Calculated properties

- L12 FePt3 (space group Pm-3m), -1.6% biaxial strain in the (001) plane: LDA (remark: not the ground state) V/N 14 Å3/atom [experiment: unstrained FePt3 (Pm-3m): volume 14.42 Å³/atom (diffraction)]
- Co2 Pd1 Si3 Ti3 (space group Amm2): PBEsol (remark: doubtful: two programs disagree under PBEsol) 589 nm extinction coefficient 3.246
- As1 Cd6 Cs3 P5 Rb3 (space group P31m): MS0 electron effective mass m* 0.06 m₀
- karrooite (magnesium dititanate) (space group Cmcm), +5.4% [010]/[100] shear strain: r²SCAN calculated lowest direct bandgap 3.297 eV [experiment: unstrained MgTi2O5 (pseudobrookite, Cmcm): band gap 3.4 eV]
- C₁₀H₄Cl₂N₂S (space group P1̄), under 6 GPa: mTASK (remark: doubtful) mh* (harmonic average over directions) 1.032 m₀
- wurtzite manganese selenide: WC (remark: not the ground state) highest spin magnetic moment among all atomic sites 4.291 μ_B
- Ba2 Co1 O6 Os1 (space group Fm3̄m): PBEsol formation energy -1.9 eV/atom
- Mo5W4Al (space group P4/mmm): SevenNet-l3i5 (machine-learned potential) (remark: without LO-TO splitting) maximum zone-center phonon frequency (no LO-TO splitting) 277 cm-1
- Cs1 N2 Sb1 (space group Fd3̄m): r²SCAN median of the energy distribution of optical transitions 5.913 eV
- BaC4O4 (space group I41/amd): MS0 (remark: doubtful: it includes the strain energy of another functional's geometry) formation energy -1.2 eV/atom
- As1 Co1 Ni1 (space group P4/nmm): OFR2 V/N 12 Å3/atom
- Bi2 U1 Y1 (space group P4/mmm): LDA formation energy -0.3 eV/atom